First-principles data

Sr2La4As3O2 in I4/mmm, #139; r2SCAN+rVV10; bulk modulus: 69 GPa
TaFe4Al3 in P4/mmm; r²SCAN; bulk modulus: 152 GPa
ZrTi3Ge2 in I4mm; r²SCAN; bulk modulus: 130 GPa
YSc2AlC in P4/mmm, #123; r²SCAN; bulk modulus: 97 GPa
Co2SbAs in Pmmn, #59; r²SCAN; bulk modulus: 126 GPa
SrHfS3 in C2/m, #12; r²SCAN; bulk modulus: 47 GPa
MnPt2 in I41/amd, #141; r²SCAN; bulk modulus: 206 GPa
SrCrSeO6 in C2, #5; r²SCAN; bulk modulus: 115 GPa
La2RuRh3Ge4 in P-4m2, #115; r²SCAN; bulk modulus: 127 GPa
Ba2Mg17 in R-3m, #166; r²SCAN; bulk modulus: 32 GPa
Ta4Nb3Au in Pmmm, #47; r²SCAN; bulk modulus: 197 GPa
GdCr4Al8 in I4/mmm; r²SCAN; bulk modulus: 97 GPa
Ca2Ag6In in P-3m1, #164; r²SCAN; bulk modulus: 66 GPa
B2 RuAl; r²SCAN; bulk modulus: 223 GPa; vs experimental value: bulk modulus = 208 GPa (polycrystal, experimental column of Table 8)
RbBa4P3O in I4/mcm, #140; r2SCAN+rVV10; bulk modulus: 35 GPa
Ca3P6O6N8 in P-3, #147; r²SCAN; bulk modulus: 96 GPa
Fe2CoGa in P4/mmm; r²SCAN; bulk modulus: 159 GPa
Ti4GaAs in P4/mcc, #124; r²SCAN; bulk modulus: 134 GPa
SrPt3 in R-3m; r²SCAN; bulk modulus: 150 GPa
BaSe2 in C2/c, #15; r2SCAN+rVV10; bulk modulus: 35 GPa
TiTaNbW in F-43m, #216; r²SCAN; bulk modulus: 192 GPa
Ba8PdBi5 in I-4, #82; r2SCAN+rVV10; bulk modulus: 27 GPa
Cr4SiSe8 in F-43m, #216; r²SCAN; bulk modulus: 56 GPa
Sr6Sn2N in P-3m1; r²SCAN; bulk modulus: 31 GPa